Computed values

TaVO5 [P4/n] by DFT (r2SCAN) => magnetic moment 0.0 μB per atom
CsFe3Se2O6F6 [P-3m1, #164] by r²SCAN+U => formation energy -2.0 eV per atom
NaB3O5 (sodium triborate) [Cc, #9], non-spin-polarized by DFT-PBE => volume 15 Å³ per atom; vs experiment: NaB3O5 (P21/c): volume = 11.12 Å³/atom (diffraction)
V2Rb2HCl5 [Amm2, #38] by r²SCAN+U+rVV10 => largest atomic moment 1.94 μB, magnetisation 0.00 T
CoFe5B2 [I4/mcm, #140] by DFT (r2SCAN) => magnetic moment 1.8 μB per atom
CdCu2La2 [P4/mbm, #127] by DFT-PBE => density 7.00 g/cm³, energy above competing phases 7 meV/atom, cohesive energy 3.52 eV/atom, states at Fermi level 0.97 per eV per atom
Li2SrSiS4 [I-42m] by DFT-PBE => magnetic moment 0.0 μB per atom
TaKS3 [P6_3mc, #186] by HSEsol => theoretical band gap 0.7 eV